First-principles data

| Formula | Space group | Case | Functional | Remark | Result | experiment |
|---|---|---|---|---|---|---|
| Ge2Si | I-4m2 | - | PBE | - | calculated smallest direct gap 0.549 eV | - |
| ordered Sb2S1.5Se1.5 | Pm | - | r²SCAN+D3(BJ) | - | calculated smallest direct gap 1.194 eV | Sb2S1.5Se1.5 (alloy, Pnma): band gap = 1.33 eV (nanostructure, optical absorption) |
| WAg | Cmmm | - | LDA | - | volume 16 A^3/atom | - |
| YLuAl6O12 | P1 | - | SevenNet-l3i5 (machine-learned potential) | - | formation energy -3.1 eV/atom | - |
| Li2CdSnGa2 | R3m | - | PBE | - | average DOS within approximately ±0.2 eV of the Fermi level 0.370 states/eV per atom; modulus of rigidity (Hill average) 14.78 GPa; E_VRH 38.90 GPa; elastic stiffness constant C11 53.00 GPa; elastic stiffness constant C12 29.38 GPa; elastic stiffness constant C13 23.00 GPa | - |
| NaPd3 | I4/mmm | - | PBE | - | average DOS within approximately ±0.2 eV of the Fermi level 1.139 states/eV per atom; mean Fermi velocity ⟨v_F⟩ 2.184 10⁵ m/s | - |
| Sr2RuBiO6 | P4/mmm | - | PBE | doubtful: it includes the strain energy of another functional's geometry | formation energy -1.6 eV/atom | - |
| 1T-CrSe2 | - | - | r2SCAN | - | average DOS within approximately ±0.2 eV of the Fermi level 0.502 states/eV per atom; mean Fermi velocity ⟨v_F⟩ 4.633 10⁵ m/s; electron spin polarization in an energy window around E_F 49.94 %; maximum spin magnetic moment on a single atom 2.916 Bohr magnetons | - |
| ordered GaP0.75As0.25 | Amm2 | at 6 GPa | r2SCAN | - | directional harmonic mean hole mass ⟨1/m_h*⟩⁻¹ 0.216 m0 | - |
| Eu7F12Cl2 | P-6 | - | PBE+U | - | volume 17 A^3/atom | - |
| Hf3ZrO8 | Pmm2 | - | PBE | - | volumetric mass density 9.239 g cm⁻³; mean nearest-neighbour (NN) spacing 2.066 Å | - |
| fluorite CaF2 | - | [001]–[110] shear strain: +4.5% | PBEsol | - | electron effective mass 0.55 m0 | - |